First-principles data

As measured, Cr3Si (Pm-3n) has a volume of 11.81 Å³/atom (diffraction). Calculations on Cr3Si (space group Fm-3m, cubic) with DFT-PBEsol yield an atomic volume of 11.2 A^3/atom.
With DFT (LDA), we obtain for CoAl (space group R-3m, rhombohedral) (remark: doubtful) a density of electronic states g(E) within roughly 0.4 eV on either side of the Fermi level of 0.412 states/eV per atom.